Computed values

With DFT-r2SCAN, we obtain for CoTiGe (#62) a formation energy of -0.57 eV per atom.

Calculations on RhBaAsF (#129) with DFT-r2SCAN yield a formation energy of -2.16 eV per atom.

With DFT-r2SCAN, we obtain for Rh3BaB2 (#191) a ρ of 9.18 g/cm3, a cohesion energy of 5.59 eV per atom and a Fermi-level density of states of 0.288 per eV per atom.

Calculations on Ni3MgB2 (#181) with DFT-r2SCAN yield a V/N of 9.8 Å³ per atom.

With rev-vdW-DF2, we obtain for KCsO (#166) an energy cost of exfoliation per unit area (ΔE_exf) of 8.2 meV/Å².

With DFT-r2SCAN, we obtain for LuTaO4 (P21/c) (no spin) a V/N of 11.3 Å³ per atom. Experimentally, LuTaO4 (P2/c) has a volume of 11.92 Å³/atom (diffraction).

With HSEsol, we obtain for SnGe2Cl4 (P-3m1) a computed VBM–CBM gap of 0.90 eV.

With r2SCAN+rVV10, we obtain for Li3MnCN3 (#129) a magnetic moment per atom of 0.25 μB per atom.

Calculations on BeFeTiSi (#216) with DFT-r2SCAN yield a ρ of 5.31 g/cm3 and a cohesion energy of 4.82 eV per atom.

With DFT-HSE06, we obtain for GaMg2CuS4 (#82) a computed VBM–CBM gap of 3.02 eV.

Calculations on Os3GdB (#194) with DFT-r2SCAN yield a V/N of 15.4 Å³ per atom.

Calculations on AuFeCs3O4 (#15) with DFT-r2SCAN yield a formation energy of -1.28 eV per atom.

With DFT-r2SCAN, we obtain for BaSi2S5 (Fd-3m) a computed VBM–CBM gap of 3.08 eV.

With r2SCAN+U, we obtain for CrKCs2Cl6 (#225) a V/N of 30.5 Å³ per atom.

Calculations on CaMg2Bi2 (P-3m1) with r2SCAN+rVV10 yield a magnetic moment per atom of 0.00 μB per atom.

With DFT-r2SCAN, we obtain for Sn2PtSrSb (#107) a V/N of 26.7 Å³ per atom.

Calculations on KVO3 (Pbcm) with r2SCAN+rVV10 yield a formation energy of -2.57 eV per atom. When KVO3 (Pbcm) is measured, the formation enthalpy is -1170 kJ/mol (orthorhombic).

Calculations on LiH2PO4·H2O (#1) with r2SCAN+D4 yield a V/N of 8.8 Å³ per atom.

With DFT-r2SCAN, we obtain for Bi2Pt2Li3Na (#122) a ρ of 9.78 g/cm3, a cohesion energy of 3.21 eV per atom and a Fermi-level density of states of 0.31 per eV per atom.

With DFT-r2SCAN, we obtain for CrMnF6 (#148) a formation energy of -2.94 eV per atom.

Calculations on alpha-Hg3S2Cl2 with DFT-r2SCAN yield a B0 of 27 GPa.

With DFT-r2SCAN, we obtain for MnHoC2 (#38) (remark: 4f moments left out) a magnetic moment per atom of 0.62 μB per atom.

With DFT-PBE, we obtain for InAgTh (#186) a ρ of 9.35 g/cm3, an E_compound − E_competing phases of 47 meV/atom, a cohesion energy of 3.94 eV per atom and a Fermi-level density of states of 0.15 per eV per atom.

Calculations on NaTcO(PO4) (C2/c) with DFT-r2SCAN yield a ρ of 4.17 g/cm3, an E_compound − E_competing phases of -17 meV/atom and a cohesion energy of 5.26 eV per atom.

With DFT-HSE06, we obtain for LaNaS4 (#97) a computed VBM–CBM gap of 2.21 eV.

With r2SCAN, Reuss's bound at 300 K, we obtain for YCaLiF6 (#143) a Reuss bulk modulus KR at 300 K (r2SCAN) of 76.2 GPa.

With DFT-HSE06, we obtain for TaLa2SbO8 (#3) a formation energy of -2.87 eV per atom.

Calculations on Sc9Y3Ge4 (#99) with DFT-r2SCAN yield a ρ of 4.31 g/cm3, an E_compound − E_competing phases of 62 meV/atom, a cohesion energy of 4.58 eV per atom and a Fermi-level density of states of 0.92 per eV per atom.

With PBEsol+U+V (U and V by linear response), we obtain for lithium iron orthosilicate (#24) (element: Fe) a fundamental gap from Hubbard-corrected PBEsol (PBEsol+U+V) of 3.80 eV.

With DFT-r2SCAN, we obtain for PrMg3Te4 (P3m1) a formation energy of -1.18 eV per atom.

Calculations on Mg3ZnO4 (C2/m) with r2SCANh yield a formation energy of -2.64 eV per atom.

Calculations on CoBO3 (#167) with DFT-HSE06 yield a bulk modulus calculated with the HSE06 hybrid functional of 249 GPa, a modulus of rigidity from HSE06 of 168 GPa and a modulus of elasticity (HSE06) of 411 GPa.